the Ir-Co-Ni-Al compound IrCoNi4Al6 (space group I4mm) was studied in DFT (r2SCAN), where its lattice constant a equals 4.032 Å and its lattice constant c equals 17.72 Å. The I(Te) defect in Cd5S2Se2Te (space group Cm) (1/4 substitution) was studied in DFT (r2SCAN), where its lattice constant a equals 22.58 Å, its lattice constant b equals 4.339 Å, its lattice constant c equals 6.127 Å, its mean distance from the doped site to its 4 nearest neighbours equals 3.042 Å and its change in volume per atom equals 1.331 %. The Ni(Pd) defect (site 2 of 5) in Pt-Pd-Sn compound PtPd12Sn3 (space group P4/mmm) (1/24 substitution) was studied in DFT (r2SCAN), where its lattice constant a equals 4.008 Å, its lattice constant c equals 15.56 Å, its mean distance from the doped site to its 12 nearest neighbours equals 2.787 Å and its change in volume per atom equals -0.819 %. TiCu2Sb (space group P4/mmm) was studied in DFT (r2SCAN), where its lattice constant a equals 3.905 Å and its lattice constant c equals 4.015 Å. ZrCrGe (space group P31m) was studied in DFT (r2SCAN), where its lattice constant a equals 6.842 Å and its lattice constant c equals 3.774 Å. Cd substituting for Au (6-fold site) in YPdAu4 (space group R3m) (6.25% Cd) was studied in DFT (r2SCAN), where its lattice constant a equals 5.479 Å, its lattice constant c equals 13.26 Å, its mean distance from the doped site to its 6 nearest neighbours equals 2.717 Å and its change in volume per atom equals 0.557 %. Within DFT (r2SCAN), the Y(Ba) defect (18-fold site) in barium iridium germanide Ba3Ir4Ge16 (space group Fmmm) (1/6 substitution) is found to have a lattice constant a of 9.215 Å, a lattice constant b of 9.219 Å, a lattice constant c of 22.44 Å, a mean distance from the doped site to its 18 nearest neighbours of 3.460 Å and a change in volume per atom of -0.989 %. the Cs-Rb-Hg-Bi compound Cs2Rb2HgBi2 (space group R-3m) was studied in DFT (r2SCAN), where its lattice constant a equals 6.436 Å and its lattice constant c equals 32.37 Å. The Ge(As) defect (site 1 of 4) in Ga7BAs4Sb4 (space group P1) (1/8 substitution) was studied in DFT (r2SCAN), where its lattice constant a equals 4.066 Å, its lattice constant b equals 7.069 Å, its lattice constant c equals 14.32 Å, its mean distance from the doped site to its 4 nearest neighbours equals 2.407 Å and its change in volume per atom equals -0.124 %. The Sb(Pb) defect (site 2 of 4) in Pb8STe7 (space group P-1) (1/16 substitution) was studied in DFT (r2SCAN) (remark: doubtful: the cells may differ in a second way, such as a distortion that only some of them made, so their differences needn't come from the stated change), where its lattice constant a equals 4.567 Å, its lattice constant b equals 7.901 Å, its lattice constant c equals 15.79 Å, its mean distance from the doped site to its 6 nearest neighbours equals 3.151 Å and its change in volume per atom equals -0.189 %. The Al(Ta) defect (site 2 of 2) in 6R-TaS2 (space group R3m) (1/8 substitution) was studied in r2SCAN+D3(BJ), where its lattice constant a equals 3.349 Å, its lattice constant c equals 35.85 Å, its mean distance from the doped site to its 6 nearest neighbours equals 2.458 Å and its change in volume per atom equals 0.693 %. ZnSnAsSb (space group Cc) was studied in DFT (r2SCAN), where its lattice constant a equals 8.618 Å, its lattice constant b equals 8.628 Å and its lattice constant c equals 7.447 Å. Within DFT (r2SCAN), the Nb-Fe-In compound NbFe2In (space group Fm-3m) is found to have a lattice constant a of 6.088 Å, a density of 9.402 g/cm³, a mean distance to the nearest neighbour of 2.636 Å and a shortest distance between two atoms of 2.636 Å. Within DFT-PBEsol, the sodium samarium selenide NaSmSe2 (space group R-3m) is found to have a lattice constant a of 4.205 Å, a lattice constant c of 20.39 Å, a density of 5.287 g/cm³, a mean distance to the nearest neighbour of 2.931 Å and a shortest distance between two atoms of 2.897 Å. When it is measured, a = 4.202, c = 20.8 Å (NaFeO2 type). the zinc indium sulfide Zn2In2S5 (space group R3m) was studied in r2SCAN+D3(BJ), where its lattice constant a equals 3.863 Å and its lattice constant c equals 45.42 Å. In the lab, it shows a = 3.85, c = 46.27 Å (IIIa, 300 K). the vanadium sulfide V3S4 (space group C2/m) was studied in DFT-PBEsol (remark: not the ground state), where its lattice constant a equals 12.34 Å, its lattice constant b equals 3.180 Å, its lattice constant c equals 5.781 Å, its density equals 4.549 g/cm³, its mean distance to the nearest neighbour equals 2.325 Å and its β of the conventional cell equals 115.2 °. Measurements on V3S4 (C2/m) find a = 12.599, b = 3.282, c = 5.867 Å (diffraction, on the paper's own axes).